Calculated properties

crystal  space group  case  functional  result  measured
GeLi2O4Rb2  P-1  -  an optimally tuned hybrid with spin-orbit coupling  calculated VBM–CBM gap 6.78 eV  -
Ba3Se4Tl2  P-3m1  -  r²SCAN+rVV10  density 6.08 g/cm^3; E_coh per atom 4.20 eV/atom  -
Pd2Zn  Pnma  -  r²SCAN  modulus of rigidity 51 GPa; elastic modulus 140 GPa  -
TiMoReB6  R3m  no spin  r²SCAN  density 8.28 g/cm^3; E_coh per atom 6.68 eV/atom; density of states at the Fermi energy 0.26 per eV per atom  -
Cu7O8  Cmmm  -  r²SCAN  calculated VBM–CBM gap 0.00 eV  -
MnTcO3  P-1  -  r²SCAN+U  max. atomic moment 4.06 μB; saturation magnetisation μ_0M_s 0.00 T; energy of the lowest non-ferromagnetic order relative to the ferromagnetic state -106.3 meV per magnetic atom  -
FeSi-type rhenium monosilicide  -  -  GGA-PBE  density 12.89 g/cm^3; decomposition energy (negative if stable) 36 meV/atom; E_coh per atom 6.48 eV/atom; density of states at the Fermi energy 0.67 per eV per atom  density = 13.04 g/cm³ (X-ray)
GaIr2Pa  Pnma  -  r²SCAN  net magnetic moment μ 0.00 μB per atom  -
HfFeP  P-62m  no spin  r²SCAN  ΔEf -0.86 eV/atom  -
Cl6Cs2CuIn  P-6m2  -  r²SCAN+rVV10  net magnetic moment μ 0.00 μB per atom  -
GaIr  P2_13  -  GGA-PBE  net magnetic moment μ 0.00 μB per atom  -
FeN2Y  P4/nmm  -  r²SCAN  max. atomic moment 2.45 μB; saturation magnetisation μ_0M_s 0.00 T; absolute DOS spin polarization at EF 0.0 %; energy of the lowest non-ferromagnetic order relative to the ferromagnetic state -372.7 meV per magnetic atom  -
Ba3Cu2F4S2  I4/mmm  -  r²SCAN  ΔEf -2.79 eV/atom  -
LiCN  Pmmn  -  HSE  V/N 12.1 A^3/atom  LiCN (Pnma): volume = 17.69 Å³/atom (diffraction)
potassium tetrafluoroferrate(III)  Cmcm  -  GGA-PBE  net magnetic moment μ 0.00 μB per atom  -
AsCo2FO4  I4_1/amd  -  r²SCAN+U+rVV10  density 4.70 g/cm^3  -